Simulation summary

HSEsol gives Na2SiSe3 (P21/c) a calculated smallest direct gap of 2.958 eV.
In the lab, unstrained FeSi2 (β, Cmce) shows a smallest direct gap of 0.87 eV (298 K, optical measurements). PBEsol0 predicts that FeSi2 (Cmce) (-3% biaxial strain in the (100) plane) has a calculated smallest direct gap of 2.373 eV, an elastic strain energy of 38.78 meV atom⁻¹ and an average in-plane stress (tensile positive) of -18.43 GPa.
revPBE0 predicts that C3H5N3O8 (Cmc21) (-1.5% biaxial strain in the (001) plane) has a calculated smallest direct gap of 6.434 eV.
As measured, CsMgCl3 (P63/mmc) has a band gap of 8.5 eV. HSE03 predicts that hexagonal CsMgCl3 (P63/mmc) has a calculated smallest direct gap of 6.431 eV.